Calculated properties

Measurements on SiC (R3m) find a volume of 10.34 Å³/atom (diffraction). SiC (Iba2) was studied in DFT (PBEsol), where its volume per atom equals 9.9 Å³/atom.
monoclinic Ti2HfMoC4 (#10) (+3.6% strain applied along the [001] axis) was studied in PET-OMat-S (machine-learned potential), where its volume per atom equals 11.0 Å³/atom.